{"formula": "GaBNP", "sg": "P3m1", "xc": "r²SCAN+D3(BJ)-ATM", "elastic constant C33 [GPa]": 463.1, "elastic constant C44 [GPa]": 93.55, "Hill-averaged Poisson ratio": 0.203, "HV (empirical estimate) [GPa]": 19.50, "longitudinal wave speed cL in a polycrystal [km s⁻¹]": 8.819, "polycrystalline transverse sound velocity [km s⁻¹]": 5.385}
{"formula": "monoclinic ordered Sn₀.₂₅Ge₀.₂₅Si₀.₅O₂", "sg": "#6", "case": "uniaxially strained by +1.6% along [001]", "xc": "rigid-ion Morse (force field)", "atomic volume [A^3/atom]": 9.5}
{"formula": "monoclinic MnFeGa₂F₁₀", "sg": "#12", "xc": "MACE-MPA-0 (machine-learned potential)", "bulk modulus B0 [GPa]": 85}
{"formula": "tetragonal TaRuCo₂", "sg": "#123", "xc": "PBEsol", "lowest ω_opt(Γ) (< 0 if imaginary) [cm-1]": 141.9}
{"formula": "trigonal Se", "sg": "P3121", "xc": "r2SCAN", "atomic volume [A^3/atom]": 29.0, "observed": "volume 27.26 Å³/atom (diffraction)"}
{"formula": "Mg2STe", "sg": "P4/mmm", "case": "at 2 GPa", "xc": "r2SCAN", "remark": "doubtful", "harmonic mean of the directional hole effective masses [m₀]": 0.394}
{"formula": "orthorhombic CuGaO₂", "sg": "#36", "xc": "rev-vdW-DF2", "enthalpy of formation [eV/atom]": -1.20}
{"formula": "rhombohedral Li₂MnTa₃O₈", "sg": "#160", "case": "uniaxially strained by +1% along [0001]", "xc": "PBEsol", "magnetic moment [μB/atom]": 0.31}
{"formula": "tetragonal Sr₂RuNbO₆", "sg": "#87", "case": "biaxial ε∥ = +0.75%, (001) plane", "xc": "PBE", "cell parameter a [Å]": 5.688, "unit-cell parameter c [Å]": 8.003, "ρ [g/cc]": 5.966, "average nearest-neighbor distance [Å]": 2.136, "shortest center-to-vertex distance in the Ru coordination polyhedron [Å]": 2.018, "maximum first-shell bond length around ruthenium [Å]": 2.041}
{"formula": "rhombohedral ordered Si₀.₅Sn₀.₅", "sg": "#166", "xc": "optB88-vdW", "atomic volume [A^3/atom]": 28.2}
{"formula": "hexagonal LaCuPb", "sg": "#194", "xc": "PBE", "ρ [g/cc]": 8.672, "average nearest-neighbor distance [Å]": 2.941, "cell parameter a [Å]": 4.697, "unit-cell parameter c [Å]": 8.212, "⟨dNN⟩ (La site, 12-fold coordination) [Å]": 3.401}
{"formula": "rhombohedral ordered ZnS₀.₅Se₀.₅", "sg": "#166", "xc": "PBEsol", "ρ [g/cc]": 5.883, "average nearest-neighbor distance [Å]": 2.553, "cell parameter a [Å]": 3.628, "unit-cell parameter c [Å]": 17.96, "⟨dNN⟩ (Zn site, 6-fold coordination) [Å]": 2.575}
{"formula": "In4AlGa3P6As2", "sg": "Pm", "case": "-1.6% biaxial strain in the (001) plane", "xc": "HSE06@PBE", "computed band gap [eV]": 0.86}
{"formula": "orthorhombic TiSiO₄", "sg": "#65", "case": "biaxial ε∥ = +1.5%, (001) plane", "xc": "PET-MAD-S 1.6 (machine-learned potential)", "atomic volume [A^3/atom]": 9.3}
{"formula": "tetragonal ordered Cd₀.₈Zn₀.₂Se", "sg": "#119", "xc": "PET-MAD-S 1.6 (machine-learned potential)", "atomic volume [A^3/atom]": 27.5}
{"formula": "Mn6RuPd", "sg": "P-6m2", "case": "+0.75% biaxial strain in the (0001) plane", "xc": "PBEsol", "cell parameter a [Å]": 5.154, "unit-cell parameter c [Å]": 3.964, "ρ [g/cc]": 9.781, "average nearest-neighbor distance [Å]": 2.414, "shortest center-to-vertex distance in the Ru coordination polyhedron [Å]": 2.551, "maximum first-shell bond length around ruthenium [Å]": 2.580}
{"formula": "hexagonal CrTaSe₂Te₂", "sg": "#187", "xc": "r2SCAN", "remark": "not the ground state", "density of states within about 0.2 eV of the Fermi energy [states/eV per atom]": 0.739, "spin polarisation of the electronic states near the Fermi level [%]": 28.65, "maximum atom-resolved spin moment [μB]": 2.777}
{"formula": "hexagonal V₁₀Pb₃Si₃", "sg": "#189", "xc": "PBEsol", "atomic volume [A^3/atom]": 15.2}
{"formula": "AlN", "xc": "PBE", "enthalpy of formation [eV/atom]": -1.39, "observed": "formation enthalpy -318 kJ/mol (hexagonal, 298.15 K)"}
{"formula": "tetragonal PtCdSeTe", "sg": "#123", "xc": "PBEsol", "elastic constant C33 [GPa]": 186.4, "elastic constant C44 [GPa]": 15.05, "Hill-averaged Poisson ratio": 0.349, "longitudinal wave speed cL in a polycrystal [km s⁻¹]": 3.792, "polycrystalline transverse sound velocity [km s⁻¹]": 1.827, "elastic Debye temperature θD [K]": 219.7}
{"formula": "hexagonal ordered Hf₀.₅Zr₀.₅", "sg": "#187", "case": "(0001) plane strained biaxially by +2%, remaining dimensions unchanged", "xc": "PBEsol", "remark": "without LO-TO splitting", "highest phonon wavenumber at q = 0 (without LO–TO splitting) [cm-1]": 125}
{"formula": "GaAs", "case": "uniaxially strained by +0.8% along [110]", "xc": "bond-order (force field)", "energy difference ΔE with respect to the unstrained lattice [meV atom⁻¹]": 0.485, "longitudinal stress in uniaxial tension (+) or compression (−) [GPa]": 0.858}
{"formula": "tetragonal WCo₃PtFe₃", "sg": "#115", "xc": "MACE-MPA-0 (machine-learned potential)", "remark": "without LO-TO splitting", "highest phonon wavenumber at q = 0 (without LO–TO splitting) [cm-1]": 218}
{"formula": "tetragonal NaFe₂As₂", "sg": "#139", "xc": "PBEsol", "magnetic moment [μB/atom]": 0.51}
{"formula": "orthorhombic BeCo₂O₃", "sg": "#44", "case": "biaxial ε∥ = -3%, (001) plane", "xc": "WC", "magnetic moment [μB/atom]": 0.00}
{"formula": "Ca5OSe4", "sg": "I4/mmm", "case": "at 2 GPa", "xc": "PET-OMat-S+D3(BJ) (machine-learned potential)", "atomic volume [A^3/atom]": 22.6}
{"formula": "tetragonal ordered PbW₀.₅Mo₀.₅O₄", "sg": "#82", "case": "biaxial ε∥ = -1.5%, (100) plane", "xc": "PET-OMat-S (machine-learned potential)", "energy difference ΔE with respect to the unstrained lattice [meV atom⁻¹]": 1.632, "average in-plane stress (tensile positive) [GPa]": -1.134}
{"formula": "CoCu", "sg": "P-6m2", "case": "+1.6% biaxial strain in the (10-10) plane, other dimensions held", "xc": "vdW-DF", "magnetic moment [μB/atom]": 0.79}
{"formula": "cubic GdPtHgMg", "sg": "#216", "xc": "PET-OMat-S (machine-learned potential)", "remark": "without LO-TO splitting", "highest phonon wavenumber at q = 0 (without LO–TO splitting) [cm-1]": 180}
{"formula": "monoclinic ordered W₀.₂₅Mo₀.₇₅S₁.₂₅Se₀.₇₅", "sg": "#8", "xc": "LDA", "computed minimum direct energy gap [eV]": 1.358}
{"formula": "monoclinic Ta₂NbAsO₁₀", "sg": "#6", "xc": "PBE", "cell parameter a [Å]": 3.931, "b [Å]": 3.801, "unit-cell parameter c [Å]": 12.78, "ρ [g/cc]": 5.997, "average nearest-neighbor distance [Å]": 1.851, "lattice angle β of the conventional cell [degrees]": 90.09}
{"formula": "ZnFe2S4", "sg": "Fd-3m", "xc": "PBEsol", "atomic volume [A^3/atom]": 15.4}